Computed values

compound & symmetry & case & functional & mean atomic volume [Å3/atom] & experiment \\
\hline
AuRhMn & P4/nmm, no. 129 & - & r2SCAN & 15.4 & - \\
InAg2RhLa4 & R-3m, no. 166 & +3% biaxial strain in the (0001) plane & PET-OMAD-S (machine-learned potential) & 27.1 & - \\
Te & Pm-3m, no. 221 & - & r2SCAN & 32.4 & Te (P3121): volume = 34.00 Å³/atom (diffraction) \\
AuPd5 & Cmmm, no. 65 & - & MACE-MPA-0 (machine-learned potential) & 16.0 & - \\
Hf4Fe3Zn & P4/mmm & - & r2SCAN & 15.8 & - \\
PbIn4Ge3Te4 & Pm, no. 6 & - & r²SCAN+D3(BJ) & 32.8 & - \\
nevskite (BiSe) & - & +1.5% uniaxial strain along [1-100] & GFN1-xTB (tight binding) & 26.8 & unstrained BiSe (Fm-3m): volume = 26.87 Å³/atom (diffraction) \\
GaAl4N5 & I4/m & -3% uniaxial strain along [100] & PBEsol & 8.4 & - \\
KrF2 & I4/mmm, no. 139 & at 4 GPa & HSE06+D3(BJ) & 15.8 & - \\
IrO2 & P42/mnm & - & HISS & 10.3 & volume = 10.68 Å³/atom (diffraction) \\
TlSe-type In0.5Ga0.5Se & - & +1.6% uniaxial strain along [110] & HSE06 & 26.5 & - \\
InZn2Sb2 & I4/mmm, no. 139 & - & WC & 23.6 & - \\